First-principles data

At the DFT-PBE level, RuRhAl2 [Fm-3m] (remark: without LO-TO splitting) shows a top optical phonon of 331 cm⁻¹.
At the MACE-MPA-0 (machine-learned potential) level, HgTe [F-43m] (-0.8% uniaxial strain along [110]) (remark: without LO-TO splitting) shows a top optical phonon of 97 cm⁻¹. In the lab, HgTe (zinc blende, F-43m) shows a highest zone-centre phonon of 116 cm⁻¹ (film, 1.5 K, resonant Raman scattering).
According to SevenNet-0 (machine-learned potential), Cd2HfZrO6 [P4/mmm] (remark: without LO-TO splitting) has a top optical phonon of 818 cm⁻¹.
According to SevenNet-l3i5 (machine-learned potential), Ga2Al3N5 [R3m] (remark: without LO-TO splitting) has a top optical phonon of 795 cm⁻¹.
At the SevenNet-0 (machine-learned potential) level, InGaSTe [Fmmm] (remark: without LO-TO splitting) shows a top optical phonon of 297 cm⁻¹.
At the SevenNet-0 (machine-learned potential) level, TaSiC2 [P63mc] (remark: doubtful: it relaxed to a cell whose proportions differ from the given one's by over 8%; without LO-TO splitting) shows a top optical phonon of 758 cm⁻¹.
According to DFT-PBE, Cd3SSeTe [P3m1] (remark: without LO-TO splitting) has a top optical phonon of 251 cm⁻¹.
At the SevenNet-0 (machine-learned potential) level, half-Heusler MgCuBi [F-43m] (remark: without LO-TO splitting) shows a top optical phonon of 164 cm⁻¹.